crystal, symmetry, system, method, theoretical band gap E_g [eV], experimental value
orthorhombic Ta2W3C5, Amm2, -, HSEsol+SOC, 0.00, -
tetragonal BaAuZn2Sn, I4mm, -, DFT-PBEsol, 0.00, -
Zr6Ta3Ir2Rh, Cmmm, +1.5% biaxial strain in the (100) plane, hybrid DFT (HSE06), 0.00, -
triclinic Au2HPS4, P1, under biaxial strain of +1% in the (001) plane, DFT (LDA), 2.26, -
WMo2S5Te, P3m1, -, HISS+SOC, 0.21, -
rhombohedral SiGe, R-3m, under biaxial strain of +2% in the (11-20) plane, hybrid DFT (HSE06), 0.76, "Si0.5Ge0.5 (alloy, amorphous): optical gap = 1.43 eV (film, hydrogenated a-Si,Ge:H, about 50 at.% Ge, magnetron sputtered, Tauc plot)"
cubic PdSnSb, F-43m, -, DFT-PBEsol, 0.00, -
triclinic Bi2Sb4As3Se3, P-1, -, HSE12, 0.00, -
Pt3Ag, P4/mmm, -, hybrid DFT (HSE06), 0.00, -
cubic Sn6SiS8, F-43m, -, HSE03, 2.27, -
half-Heusler TiFeTe, -, -, GW (G0W0 from r2SCAN), 1.15, -
antiperovskite Ni3ZnC, -, "(001) biaxial strain, ε_∥ = +1.6%, ε_⊥ = 0", DFT-PBEsol, 0.00, -
HfZr4Zn, P4/mmm, -, hybrid DFT (HSE06), 0.00, -
SrAg4In, F-43m, on the lattice of SrPt4In, rSCAN, 0.00, -
tetragonal AgGaGeSe4, I-4, "+2.4% [100] uniaxial strain, lateral dimensions fixed", DFT-PBEsol, 1.01, "unstrained Ag0.5Ga0.5Ge0.5Se2 (alloy, I-42d): band gap = 1.85 eV (optical absorption)"
BaSrInAsO6, F-43m, -, GW (G0W0 from r2SCAN), 2.18, -